Calculated properties

Task: estimate the PBEsol result for stannite CZGS.
Answer: V/N 18.2 Å3/atom

Q: What does TM give for InKC₂O₆ (space group R-3, No. 148)?
A: The V/N is 13.2 Å3/atom.

Task: estimate the PET-OMAD-S (machine-learned potential) result for GeSn3Te3Se (space group Amm2).
Answer: V/N 28.9 Å3/atom

Task: estimate the PBEsol result for YLa₂Al (space group P4/mmm, No. 123).
Answer: V/N 29.0 Å3/atom

Q: What does r2SCAN+SOC give for FrK3Cl4 (space group Cmmm)?
A: The V/N is 34.9 Å3/atom.

Q: What does PET-OMat-S (machine-learned potential) give for AlInPSb (space group Pmm2, No. 25) (at 3 GPa)?
A: The V/N is 26.6 Å3/atom.

Q: What does LDA give for ZnAgTi (space group P-6m2, No. 187)?
A: The V/N is 14.9 Å3/atom.

Task: estimate the HSE06 result for In₂Te (space group R-3m, No. 166) (at 8 GPa).
Answer: V/N 26.0 Å3/atom

Q: What does PBEsol give for MgSr₂Se₃ (space group Immm, No. 71)?
A: The V/N is 26.6 Å3/atom.

Task: estimate the PBEsol result for Au2SnSb (space group R-3m).
Answer: V/N 22.5 Å3/atom

Q: What does r²SCAN give for LaCu2Ga3 (space group P6/mmm)?
A: The V/N is 17.3 Å3/atom.

Task: estimate the PBEsol result for LaSF (lanthanum fluoride sulfide) (space group Pnma, No. 62).
Answer: V/N 21.9 Å3/atom
In the lab, LaSF (P4/nmm) shows a volume of 18.96 Å³/atom (diffraction).

Q: What does r2SCAN+rVV10 give for PdTa₃ (space group Pm-3n, No. 223)?
A: The V/N is 17.1 Å3/atom.

Q: What does AM05 give for rock-salt aluminium nitride (-2.4% biaxial strain in the (001) plane)?
A: The V/N is 8.0 Å3/atom.
Experiment gives unstrained AlN (P63mc) a volume of 10.43 Å³/atom (diffraction).

Task: estimate the MACE-MPA-0 (machine-learned potential) result for AgRh₂Sc₃ (space group P4/mmm, No. 123).
Answer: V/N 18.0 Å3/atom

Q: What does PBEsol give for Ti5AlMo3Ni3 (space group Cmm2)?
A: The V/N is 14.1 Å3/atom.

Task: estimate the GAM result for TaAlPb₂O₆ (space group Fm-3m, No. 225) (at 3 GPa).
Answer: V/N 12.4 Å3/atom

Task: estimate the TM result for AlGa₃As₂Sb₂ (space group Pmm2, No. 25) (+1.6% biaxial strain in the (100) plane).
Answer: V/N 26.0 Å3/atom

Q: What does r²SCAN give for SnPb₅S₅Se (space group P3m1, No. 156) (+2.4% biaxial strain in the (0001) plane)?
A: The V/N is 27.4 Å3/atom.

Q: What does vdW-DF-C09 give for MgRbSbI₆ (space group P312, No. 149) (remark: doubtful: it relaxed to a cell whose proportions differ from the given one's by over 8%)?
A: The V/N is 42.6 Å3/atom.

Task: estimate the PET-MAD-S 1.6 (machine-learned potential) result for L10 CdPt.
Answer: V/N 17.1 Å3/atom

Task: estimate the r²SCAN result for Na2Li (space group Cmcm).
Answer: V/N 32.1 Å3/atom

Task: estimate the r²SCAN result for L12 InPt₃.
Answer: V/N 16.2 Å3/atom
In the lab, InPt3 (Pm-3m) shows a volume of 15.86 Å³/atom (diffraction).

Q: What does HSE06 give for AuMgBi (space group F-43m) (at 3 GPa)?
A: The V/N is 23.5 Å3/atom.